Computed values

At the DFT-r2SCAN level, YSc₂InN₄ (Pmm2) shows a volume of 12.6 Å³/atom. According to DFT-PBEsol, Ba₂NiWO₆ (Fm3̄m) has a volume of 12.8 Å³/atom. As measured, it has a volume of 13.11 Å³/atom (diffraction).